{"compound": "KLi2SbS4", "space_group": "I-42m", "system": "+3% shear strain between [110] and [001]", "method": "HSE06", "calculated band gap [eV]": 3.3}
{"compound": "CdZn4Se5 (cadmium zinc selenide)", "space_group": "I-4m2", "experimental value": "Cd0.2Zn0.8Se (alloy, zincblende, F-43m): band gap = 2.37 eV (film, 300 K, spectroscopic ellipsometry)", "method": "PBEsol+D3(BJ)+U", "calculated band gap [eV]": 1.2}
{"compound": "CeFeGe3 (cerium iron germanide)", "space_group": "I4mm", "system": "at 2.5 GPa", "experimental value": "CeFeGe3 (BaNiSn3 type, I4mm) at ambient pressure: band gap = 0 eV (a metal, no gap)", "method": "PBEsol", "calculated band gap [eV]": 0.0}
{"compound": "MgHfPd2 intermetallic", "space_group": "Fm-3m", "method": "optB88-vdW", "calculated band gap [eV]": 0.0}
{"compound": "In4NSb3", "space_group": "Cm", "method": "PBEsol", "calculated band gap [eV]": 0.0}
{"compound": "BaRhAg2 intermetallic", "space_group": "R3m", "method": "HSE06", "calculated band gap [eV]": 0.0}
{"compound": "MgMnNi4Au2N2", "space_group": "I4/mmm", "system": "-2% biaxial strain in the (100) plane", "method": "HSE06", "remark": "not the ground state", "calculated band gap [eV]": 0.0}
{"compound": "ScPt2Zn3 intermetallic", "space_group": "P6/mmm", "system": "+1% biaxial strain in the (0001) plane", "method": "HISS", "calculated band gap [eV]": 0.0}
{"compound": "NaCuC2 (sodium copper carbide)", "space_group": "P4/mmm", "method": "vdW-DF3-opt2", "calculated band gap [eV]": 0.9}
{"compound": "8H-SiC", "space_group": "P63mc", "system": "-3% uniaxial strain along [1-100]", "experimental value": "unstrained SiC (8H, P63mc): band gap = 2.86 eV (indirect, exciton gap)", "method": "GFN1-xTB (tight binding)", "calculated band gap [eV]": 1.9}
{"compound": "MgZn2O3 (magnesium zinc oxide)", "space_group": "Immm", "experimental value": "MgZn2O3 (alloy, P63mc): band gap = 3.99 eV (film, optical transmission)", "method": "DSH", "calculated band gap [eV]": 2.7}
{"compound": "LuAuSi", "space_group": "P63/mmc", "system": "on the lattice of LaAuSi", "method": "HSE12", "calculated band gap [eV]": 0.0}
{"compound": "LaAuSi2", "space_group": "R-3m", "method": "r2SCAN", "calculated band gap [eV]": 0.0}
{"compound": "TaNiSi (tantalum nickel silicide)", "space_group": "F-43m", "system": "+2% biaxial strain in the (001) plane", "method": "TM", "calculated band gap [eV]": 0.0}
{"compound": "H", "space_group": "I4/mmm", "system": "at 2 GPa", "experimental value": "H2 (solid, P63/mmc) at ambient pressure: band gap = 15.0 eV (solid molecular hydrogen)", "method": "HSE06+D3", "remark": "doubtful: two programs disagree under rVV10", "calculated band gap [eV]": 9.7}
{"compound": "BaSe2Te", "space_group": "Cc", "method": "DD-PBE0+SOC", "calculated band gap [eV]": 2.1}
{"compound": "NiPtPb2 intermetallic", "space_group": "P-3m1", "method": "LDA", "calculated band gap [eV]": 0.0}
{"compound": "PtIrNi2Al4", "space_group": "Pmm2", "method": "HSEsol", "calculated band gap [eV]": 0.0}
{"compound": "Na2Ca2AsP", "space_group": "P-4m2", "method": "GW (G0W0 from PBE)", "calculated band gap [eV]": 2.5}
{"compound": "CaMg2Al2 intermetallic", "space_group": "I4/mmm", "method": "HSE12s", "calculated band gap [eV]": 0.0}
{"compound": "CSi3", "space_group": "Cm", "method": "HISS", "calculated band gap [eV]": 0.0}
{"compound": "ScAlO3", "space_group": "Pmc21", "method": "PBEsol", "calculated band gap [eV]": 3.7}
{"compound": "CoGaS", "space_group": "Pmn21", "system": "on the lattice of IrGaS", "method": "HSE06", "remark": "doubtful", "calculated band gap [eV]": 0.3}
{"compound": "Sr2Bi2O7 (strontium bismuth oxide)", "space_group": "Imma", "method": "HSE06", "calculated band gap [eV]": 1.7}
{"compound": "La4AlGa3 intermetallic", "space_group": "Cm", "system": "-1% biaxial strain in the (001) plane", "method": "r2SCAN", "calculated band gap [eV]": 0.0}
{"compound": "HfRuCoZn", "space_group": "F-43m", "method": "HSE06", "calculated band gap [eV]": 0.0}
{"compound": "Na2Pd3O4 (sodium palladium oxide)", "space_group": "Immm", "system": "+1% uniaxial strain along [001]", "method": "optPBE-vdW", "calculated band gap [eV]": 0.3}
{"compound": "wurtzite GaAs", "system": "+3% biaxial strain in the (11-20) plane", "experimental value": "unstrained GaAs (F-43m): band gap = 1.42 eV (298 K, direct)", "method": "HSE06", "calculated band gap [eV]": 0.6}
{"compound": "Ge3Si6C", "space_group": "Cm", "system": "+1.5% uniaxial strain along [001]", "method": "r2SCAN", "calculated band gap [eV]": 0.2}
{"compound": "Cd2Zn3O5 (cadmium zinc oxide)", "space_group": "R3m", "system": "on the lattice of Mg2Zn3O5", "experimental value": "Cd0.4Zn0.6O (alloy, wurtzite, P63mc): optical gap = 2.95 eV (direct, electrodeposited polycrystalline film, optical transmission)", "method": "HSE06", "calculated band gap [eV]": 1.5}
{"compound": "AgAlGeSe3S", "space_group": "P1", "method": "HSE06", "calculated band gap [eV]": 2.6}
{"compound": "TlHSiF6", "space_group": "P1", "method": "DD-r²SCANH", "calculated band gap [eV]": 9.4}